Simulation summary

At the HSE06 level, a substitutional Mn impurity at the P site (Mn_P) in AgCu2PS4 (Pmn21) (1 out of 4) shows a calculated max. energy gap near EF of 1.600 eV, a calculated energy separation between the highest filled and lowest empty states of 0.334 eV, a cell spin magnetic moment of 2 Bohr magnetons and a maximum local spin moment of 3.397 Bohr magnetons. Experiment gives MnGeN2 (Pna21) a band gap of 2.5 eV (powder, diffuse reflectance). At the PBEsol level, wurtzite-derived MnGeN2 shows a calculated max. energy gap near EF of 0.931 eV and a calculated energy separation between the highest filled and lowest empty states of 0.931 eV. According to PBEsol+SOC, Al2Te2ClI (Cm) has a calculated max. energy gap near EF of 1.519 eV and a calculated energy separation between the highest filled and lowest empty states of 1.519 eV. According to HSE12s, Sr2ZrSnO6 (C2/m) has a calculated max. energy gap near EF of 6.120 eV and a calculated energy separation between the highest filled and lowest empty states of 6.120 eV. At the HSE06 level, Sr3Sn2O7 (Cmcm) shows a calculated max. energy gap near EF of 4.142 eV and a calculated energy separation between the highest filled and lowest empty states of 4.142 eV. According to HSE06, a substitutional In impurity at the Sn site (In_Sn) in SnGe5Se5Te (P3m1) (1 out of 4) has a calculated max. energy gap near EF of 0.318 eV and a calculated energy separation between the highest filled and lowest empty states of 0.000 eV. At the HSE06+SOC level, a substitutional Nb impurity at the Ge site (Nb_Ge) in Fr2GeP2 (Ibam) (x_Nb = 25%) shows a calculated max. energy gap near EF of 0.846 eV, a calculated energy separation between the highest filled and lowest empty states of 0.846 eV, a cell spin magnetic moment of 0.998 Bohr magnetons, a maximum local spin moment of 0.637 Bohr magnetons and a largest orbital moment magnitude on any atom of 0.004 Bohr magnetons. As measured, undoped YInO3 (P63cm) has a band gap of 3.8 eV (powder, diffuse reflectance edge). At the vdW-DF-cx level, a substitutional vanadium impurity at the In site in hexagonal YInO3 (P63cm) (1 out of 6) (remark: doubtful) shows a calculated max. energy gap near EF of 2.404 eV. In the lab, ScVO4 (I41/amd) shows an optical gap of 3.49 eV (77 K, lowest band of the luminescence excitation spectrum). At the DD-r2SCANH level, zircon ScVO4 shows a calculated max. energy gap near EF of 4.892 eV and a calculated energy separation between the highest filled and lowest empty states of 4.892 eV. At the revM06 level, a substitutional Cl impurity at the F site (Cl_F) (next to 1 Bi and 1 Zn) in ZnBi2F8 (C2/m) (1 out of 32) shows a calculated max. energy gap near EF of 7.869 eV and a calculated energy separation between the highest filled and lowest empty states of 7.869 eV. Measurements on undoped K2SrTa2O7 (I4/mmm) find a band gap of 3.8 eV (powder, diffuse reflectance). According to HSE06, a neutral missing O atom (V_O) (site 1 of 3) in Ruddlesden–Popper K2SrTa2O7 (24-atom simulation cell) has a calculated max. energy gap near EF of 3.127 eV and a calculated energy separation between the highest filled and lowest empty states of 0.000 eV. According to HSE06, CaAl4O7 (C2/c) has a calculated max. energy gap near EF of 5.818 eV and a calculated energy separation between the highest filled and lowest empty states of 5.818 eV. At the N12-SX level, Sn2PtS2Se4 (P3m1) shows a calculated max. energy gap near EF of 0.851 eV and a calculated energy separation between the highest filled and lowest empty states of 0.851 eV. According to HSE06, a substitutional N impurity at the C site (N_C) in H3Sn2PCO3Cl2 (P-1) (1 out of 4) has a calculated max. energy gap near EF of 2.881 eV and a calculated energy separation between the highest filled and lowest empty states of 0.000 eV. At the HSE06 level, a substitutional Ge impurity at the Si site (Ge_Si) in MgCu2SiSe3Te (Cm) (1 out of 4) shows a calculated max. energy gap near EF of 1.526 eV and a calculated energy separation between the highest filled and lowest empty states of 1.526 eV. According to PBEsol, FrY2F7 (Cmmm) has a calculated max. energy gap near EF of 6.514 eV and a calculated energy separation between the highest filled and lowest empty states of 6.514 eV. In experiments on ZnS (P63mc), the band gap is 3.84 eV (6H). At the HSE06 level, 6H-ZnS (P63mc) shows a calculated max. energy gap near EF of 3.408 eV and a calculated energy separation between the highest filled and lowest empty states of 3.408 eV. According to HISS, ordered Ga0.75Al0.25Sb (P-4m2) has a calculated max. energy gap near EF of 1.241 eV and a calculated energy separation between the highest filled and lowest empty states of 1.241 eV. At the optB88-vdW level, LiZn2GaO4 (I-42m) shows a calculated max. energy gap near EF of 2.019 eV and a calculated energy separation between the highest filled and lowest empty states of 2.019 eV. Experimentally, undoped CuGaSe2 (chalcopyrite, I-42d) has a band gap of 1.72 eV. At the HSE06 level, As substituting for Se in chalcopyrite CuGaSe2 (I-42d) (1 in 16) shows a calculated max. energy gap near EF of 1.188 eV and a calculated energy separation between the highest filled and lowest empty states of 0.000 eV. According to HSE06, a substitutional Os impurity at the Ru site (Os_Ru) in Mg2RuH4 (Cmcm) (1 out of 8) has a calculated max. energy gap near EF of 1.710 eV and a calculated energy separation between the highest filled and lowest empty states of 1.710 eV. At the HSE06 level, a substitutional Cl impurity at the O site (Cl_O) (next to 2 Ti) in Ba3Ti2PbO9 (P-3m1) (1 out of 18) shows a calculated max. energy gap near EF of 2.350 eV and a calculated energy separation between the highest filled and lowest empty states of 0.000 eV. According to DD-r2SCANH, a substitutional Te impurity at the Cl site (Te_Cl) in KAuCl2 (P63/mmc) (1 out of 16) (remark: doubtful) has a calculated max. energy gap near EF of 3.338 eV. According to PBEsol, a neutral Ti interstitial (Ti_i) in In2TiO5 (Cmcm) (32-atom simulation cell) has a calculated max. energy gap near EF of 1.289 eV and a calculated energy separation between the highest filled and lowest empty states of 0.000 eV.